{"formula": "ZnPSe2S", "sg": "P-1", "xc": "DFT-HSE06", "atomic volume [Å³ per atom]": 26.3}
{"formula": "MgNiIr₅CdB₂", "sg": "#136", "xc": "DFT-r2SCAN", "atomic volume [Å³ per atom]": 12.9}
{"formula": "Ni₄Sn₃Sb₉", "sg": "#8", "xc": "DFT-r2SCAN", "atomic volume [Å³ per atom]": 23.9}
{"formula": "Cu₅Pb₂Sn₄", "sg": "#164", "xc": "r²SCAN+rVV10", "atomic volume [Å³ per atom]": 20.2}
{"formula": "MgInSnAs₃", "sg": "#44", "xc": "r²SCAN+rVV10", "atomic volume [Å³ per atom]": 27.7}
{"formula": "Sc5Si2Sb2", "sg": "Cmce", "xc": "DFT-r2SCAN", "atomic volume [Å³ per atom]": 21.5}
{"formula": "Ag4CdAl3", "sg": "P3m1", "xc": "DFT-PBEsol", "atomic volume [Å³ per atom]": 16.8}
{"formula": "Zr₂RhB₆", "sg": "#55", "xc": "DFT-r2SCAN", "atomic volume [Å³ per atom]": 9.8}
{"formula": "Mg₂Ti₃N₂", "sg": "#164", "xc": "DFT-r2SCAN", "atomic volume [Å³ per atom]": 14.1}
{"formula": "Co3IrPd4", "sg": "R-3m", "xc": "DFT-r2SCAN", "atomic volume [Å³ per atom]": 13.5}
{"formula": "Mg₃CuAu₉Zn₇", "sg": "#47", "xc": "DFT-r2SCAN", "atomic volume [Å³ per atom]": 15.8}
{"formula": "AuZnGa", "sg": "#216", "xc": "DFT-r2SCAN", "atomic volume [Å³ per atom]": 18.4}
{"formula": "SiS₂", "sg": "#137", "xc": "HSE06+D3", "atomic volume [Å³ per atom]": 20.0, "measured": "SiS2 (I-42d): volume = 21.34 Å³/atom (diffraction)"}
{"formula": "HgIn2GaSnP5", "sg": "P21", "xc": "r²SCAN+rVV10", "atomic volume [Å³ per atom]": 24.1}
{"formula": "Ba₄GeTe₂", "sg": "#122", "xc": "r²SCAN+rVV10", "atomic volume [Å³ per atom]": 39.3}
{"formula": "Lu₈Hf₃Se₁₈", "sg": "#8", "xc": "r²SCAN+D4", "atomic volume [Å³ per atom]": 26.4}
{"formula": "K₈Ba₈BiNb₇S₃₂", "sg": "#6", "xc": "HSEsol", "atomic volume [Å³ per atom]": 28.4}
{"formula": "Ta₂Co₃Si", "sg": "#166", "xc": "DFT-r2SCAN", "atomic volume [Å³ per atom]": 12.5}
{"formula": "MgBeS₂", "sg": "#122", "xc": "r²SCANh", "atomic volume [Å³ per atom]": 18.1}
{"formula": "MgZnAl4O8", "sg": "F-43m", "xc": "DFT-r2SCAN", "atomic volume [Å³ per atom]": 9.4}
{"formula": "MnIr₃", "sg": "#194", "xc": "DFT-r2SCAN", "atomic volume [Å³ per atom]": 13.9}
{"formula": "Li13Cu4MgAl15Se7S25", "sg": "P1", "xc": "DFT-r2SCAN", "atomic volume [Å³ per atom]": 20.0}
{"formula": "Sc₆Sn₇Cl₃₂", "sg": "#147", "xc": "r²SCAN+rVV10", "atomic volume [Å³ per atom]": 28.0}
{"formula": "Zr₄TiN", "sg": "#15", "xc": "DFT-r2SCAN", "atomic volume [Å³ per atom]": 19.2}
{"formula": "Sr₃CuO₂(O₂)₂", "sg": "#14", "xc": "r²SCAN+U+rVV10", "atomic volume [Å³ per atom]": 14.4}
{"formula": "Ru₄Zn₂Si₃", "sg": "#123", "xc": "DFT-r2SCAN", "atomic volume [Å³ per atom]": 12.8}
{"formula": "In2(TeO3)3", "sg": "P63/m", "xc": "DFT-HSE06", "atomic volume [Å³ per atom]": 17.4}
{"formula": "In₄S₃", "sg": "#58", "xc": "r²SCAN+rVV10", "atomic volume [Å³ per atom]": 25.3}
{"formula": "chalcopyrite LiGaTe2", "sg": "I-42d", "xc": "r²SCAN+rVV10", "atomic volume [Å³ per atom]": 29.5}
{"formula": "Ba₂Zr₅N₈", "sg": "#8", "xc": "DFT-r2SCAN", "atomic volume [Å³ per atom]": 15.6}
{"formula": "PdInSb", "sg": "#131", "xc": "DFT-r2SCAN", "atomic volume [Å³ per atom]": 22.8}
{"formula": "Ta₂O₅", "sg": "#59", "xc": "DFT-r2SCAN", "atomic volume [Å³ per atom]": 13.8, "measured": "Ta2O5 (Pmmm): volume = 12.73 Å³/atom (diffraction)"}